DFT results

Calculations on GaKTe<sub>2</sub> (space group I-42d, #122) with r²SCAN+SOC yield a V/N of 36.5 Å^3/atom.
With Tersoff (force field), we obtain for Ge (space group P43212) (+2.25% shear strain between [110] and [001]) an energy difference ΔE with respect to the unstrained lattice of 0.788 meV atom⁻¹ and a shear stress of 0.513 GPa.
Calculations on copper zinc silicon sulfide (Cu<sub>2</sub>ZnSiS<sub>4</sub>) (space group Pc, #7) (-0.75% biaxial strain in the (001) plane) with BEEF-vdW yield a calculated minimum vertical band gap of 1.905 eV. Experiment gives unstrained Cu2ZnSiS4 (wurtz-stannite, Pmn21) a smallest direct gap of 3.32 eV (300 K).
With r²SCAN, we obtain for Ga<sub>5</sub>MoSc<sub>2</sub> (space group I4mm, #107) a lattice parameter along the a axis of 6.184 Å, a lattice parameter c of 6.947 Å, a D<sub>calc</sub> of 6.682 g cm⁻³ and a mean distance to the closest neighbouring atom of 2.644 Å.
Calculations on Se<sub>2</sub>SnTa (space group P-6m2, #187) (-0.75% uniaxial strain along [1-100]) with r²SCAN yield a lattice parameter along the a axis of 3.420 Å, a lattice parameter c of 9.248 Å, a D<sub>calc</sub> of 8.072 g cm⁻³, a mean distance to the closest neighbouring atom of 2.676 Å, a distance from tantalum to the closest atom in its first coordination shell of 2.581 Å and a largest Ta–ligand distance in the first coordination shell of 2.588 Å.
Calculations on Cd<sub>3</sub>Mg<sub>2</sub>Sc<sub>2</sub>Zn (space group P-4m2, #115) with r²SCAN+SOC yield an average DOS within approximately ±0.2 eV of the Fermi level of 0.348 states/eV per atom.
Calculations on AgCuCdSiTe4 (space group I-4) with PBEsol yield a calculated bandgap of 0.27 eV.
Calculations on AlN<sub>4</sub>Sc<sub>2</sub>Y (space group P3m1, #156) with TASK yield a calculated bandgap of 3.12 eV.
With r²SCAN, we obtain for Al<sub>3</sub>ScZn<sub>2</sub> (space group P6/mmm, #191) a ΔE<sub>f</sub> of -0.15 eV/atom.
With r²SCAN, we obtain for BaY2S3 (space group P-3m1) a phonon-limited in-plane resistivity ρ<sub>ab</sub> at room temperature of 26.13 uOhm cm, a c-axis electron-phonon resistivity at room temperature of 32.49 uOhm cm, a λ of 0.408 and a conduction-electron mean free path at room temperature of 7.025 nm.
Calculations on Cu2SnSTe2 (space group Cmc21) with r²SCAN+D3(BJ)-ATM yield a V/N of 25.2 Å^3/atom.
Calculations on rock-salt scandium phosphide with HSE06 yield a V/N of 18.7 Å^3/atom. In experiments on it, the volume is 18.74 Å³/atom (diffraction).
With HSE06, we obtain for NbIr3 (space group Pm-3m) (+0.75% biaxial strain in the (001) plane) a V/N of 14.7 Å^3/atom. Experimentally, unstrained NbIr3 (Pm-3m) has a volume of 14.75 Å³/atom (diffraction).
Calculations on O<sub>11</sub>Sb<sub>2</sub>Ti<sub>4</sub> (space group C2/m, #12) with AM05 yield a calculated bandgap of 1.85 eV.
Calculations on CaZn2O3 (space group P31m) with PBEsol yield a ΔE<sub>f</sub> of -1.90 eV/atom.
Calculations on Al<sub>2</sub>InP<sub>2</sub>Sb (space group Cm, #8) with r²SCAN yield a bulk modulus of 70 GPa.
With r²SCAN, we obtain for scandium sesquisulfide (Sc<sub>2</sub>S<sub>3</sub>) (space group C2/m, #12) a V/N of 21.4 Å^3/atom.
Calculations on CaCu<sub>2</sub>Se<sub>4</sub>Si (space group I-42m, #121) with optB88-vdW yield a V/N of 23.6 Å^3/atom.
With PBEsol, we obtain for Ba2N2F (space group C2/c) (+2% biaxial strain in the (001) plane) an average DOS within approximately ±0.2 eV of the Fermi level of 0.403 states/eV per atom, an energy difference ΔE with respect to the unstrained lattice of 2.811 meV atom⁻¹ and a half-trace of the in-plane stress tensor (compression negative) of 0.909 GPa.
Calculations on NiAs-type platinum monobismuthide (space group P6<sub>3</sub>/mmc, #194) with HSE06 yield an average DOS within approximately ±0.4 eV of the Fermi level of 0.420 states/eV per atom.
With r²SCAN, we obtain for KNbS<sub>2</sub> (space group P-6m2, #187) (remark: doubtful) an electron band mass of 0.92 mₑ.
Calculations on mercuric telluride (HgTe) (space group F-43m, #216) with HSE06 yield a V/N of 35.4 Å^3/atom. As measured, it has a volume of 33.50 Å³/atom (diffraction).
With r²SCAN, we obtain for C<sub>3</sub>Ir<sub>2</sub>NPt<sub>2</sub>Sr<sub>4</sub> (space group Fmmm, #69) an average DOS within approximately ±0.4 eV of the Fermi level of 0.333 states/eV per atom.
With PBEsol, we obtain for Ba3P2S8 (space group R-3m) a V/N of 24.4 Å^3/atom.
With TM, we obtain for LiMgRbS<sub>2</sub> (space group I-4m2, #119) (on the lattice of CsLiMgS2) a calculated minimum vertical band gap of 3.381 eV.
Calculations on FeIn<sub>2</sub>Si (space group P6<sub>3</sub>/mmc, #194) with PET-OMat-S (machine-learned potential) (remark: doubtful: it relaxed to a cell whose proportions differ from the given one's by over 8%) yield a frequency of the lowest Γ-point optical mode (negative values denote imaginary frequencies) of 60.30 1/cm.
With PBEsol, we obtain for BN<sub>2</sub>Sc (space group P2/m, #10) a ΔE<sub>f</sub> of -0.61 eV/atom.
Calculations on In<sub>2</sub>MgS<sub>3</sub>Se (space group P1, #1) (+3.6% uniaxial strain along [100], other dimensions held) with PBEsol (remark: without LO-TO splitting) yield a top zone-centre optical mode of 328 1/cm.
Calculations on AuBr<sub>2</sub>Cs<sub>2</sub>IRb<sub>2</sub> (space group Cmmm, #65) with PET-MAD-S 1.6+D3(BJ) (machine-learned potential) yield a V/N of 46.0 Å^3/atom.
With HSE06, we obtain for In<sub>3</sub>P<sub>2</sub>Sb (space group Cm, #8) a ΔE<sub>f</sub> of -0.25 eV/atom.
Calculations on BiInO<sub>8</sub>Ta<sub>2</sub> (space group P-1, #2) (+0.8% biaxial strain in the (001) plane) with HSE06 yield a calculated bandgap of 4.44 eV.
With PET-MAD-S 1.6+D3(BJ) (machine-learned potential), we obtain for Br<sub>2</sub>GaI (space group P-1, #2) (at 8 GPa) (remark: without LO-TO splitting) a top zone-centre optical mode of 333 1/cm.